First-principles data

Hf₂InC (hafnium indium carbide) (space group #194), in the unit cell of Ti₂InC by r2SCAN => density of states within about 0.2 eV of the Fermi level 0.234 states/eV per atom
w-BN (space group P63mc), -1.6% biaxial strain in the (11-20) plane by GW (G0W0@PBEsol) => computed band gap 6.7 eV [observed: unstrained BN (h-BN, P63/mmc): band gap 6.1 eV]
GaLiGe (space group #216) by PET-OMAD-S (machine-learned potential) (remark: without LO-TO splitting) => highest zone-center phonon frequency 312 cm⁻¹
CaBr₂ (calcium dibromide) (space group #225) by PBEsol => volume 29 Å³ per atom [observed: CaBr2 (Pnnm): volume 32.74 Å³/atom (diffraction)]